* tetragonal PtCuAl4 in I422, No. 97, Fe_{Al} defect, 1 in 16: PBE density of states within about 0.4 eV of the Fermi level 0.437 states/eV per atom, spin polarisation near the Fermi level -12.53 %, net spin moment of the cell 2.545 μB, largest spin moment on one atom 2.595 μB
* MoO2, (100) surface slab, about 9 Å thick, with S for the outermost O: PW91 work function 5.44 eV
* corundum-type In2O3 in R-3c, (0001) surface, 7.3 Å film: HSE06 theoretical band gap 3.08 eV; vs experiment: bulk In2O3 (corundum type, R-3c): band gap 3.0 eV (approximate)
* Ni2Cu3Al5 in P4/mmm: PBE bulk modulus 136 GPa
* tetragonal SrCa2F6 in I4/mmm, No. 139: PBEsol bulk modulus 82 GPa
* trigonal In6Ga6S6Te5Se in P31m, No. 157: PET-OMat-S+D3(BJ) (machine-learned potential) bulk modulus 26 GPa
* 2H-CuScO2 in P63/mmc, No. 194: SevenNet-l3i5+D3(BJ) (machine-learned potential) energy of formation -2.38 eV/atom
* tetragonal Zr3Si in P42/n, No. 86: r2SCAN volume 20.7 Å³/atom
* MnP-type NiGe: r2SCAN volume 13.3 Å³/atom; vs experiment: volume 13.40 Å³/atom (diffraction)
* (100)-oriented monoclinic RuCo6 surface in C2/m, No. 12, 11.7 Å film: PBEsol net moment 1.32 μB/atom
* (11-20)-oriented rhombohedral ordered In0.5Ga0.5As0.75Sb0.25 surface in R3m, No. 160, 6.4 Å film: r2SCAN electron affinity 4.59 eV
* (110)-oriented CsCl-type TlI surface in Pm-3m, No. 221, 11.9 Å film: r2SCAN surface energy 0.13 J/m2
* monoclinic Sc3AlIn2N6 in C2/m, No. 12: vdW-DF-cx mean electron mass 0.48 m_e
* monoclinic ordered Li2HfMo0.5W0.5O6 in C2, No. 5: PBE (remark: doubtful) mean electron mass 6.29 m_e
* monoclinic Cu2GeSe3 in Cc, No. 9: r2SCAN+D3(BJ)-ATM (remark: doubtful: the gap is so narrow that the bands may be crossed or inverted) theoretical smallest direct gap 0.122 eV; vs experiment: band gap 0.81 eV (300 K, optical absorption edge)
* CsCl-type AlRh, V_{Al}^0 defect, 32-atom cell, Rh-rich: PET-OMat-S (machine-learned potential) defect formation energy 0.05 eV
* (100)-oriented orthorhombic ordered Ti0.5Zr0.5 surface in Pmmn, No. 59, 6.1 Å film: PBEsol mean distance to the nearest neighbour 2.820 Å, distance between the film's outermost nuclei 4.622 Å, shortest distance between two atoms 2.753 Å
* CrMo3C2N2 in P-6m2, (11-20) surface, 4.2 Å film: r2SCAN (remark: doubtful) work function 4.05 eV
* monoclinic NbW2S5Se in Cm, No. 8, two-dimensional (2D) nanosheet, 1 layer: rev-vdW-DF2 (remark: doubtful: it includes the strain energy of another functional's geometry) energy of formation -0.93 eV/atom
* MnReGe2 in P21, (001) surface, 9.6 Å film: PBEsol surface energy 2.25 J/m2
* In2GaAsP2 in Cc, (010) surface, 6.2 Å film: PBEsol ionization energy 5.23 eV
* cubic Cu2O in Pn-3m, No. 224, V_{Cu}^0 defect, 24-atom cell, O-rich: PBE defect formation energy -0.20 eV
* (010)-oriented monoclinic CdAl2SnSb4 surface in Cm, No. 8, 6.7 Å film: vdW-DF work function 4.80 eV
* L12 PtAu3 in Pm-3m, (111) surface, 4.7 Å film: r2SCAN (remark: doubtful: it includes the strain energy of another functional's geometry) surface energy 1.07 J/m2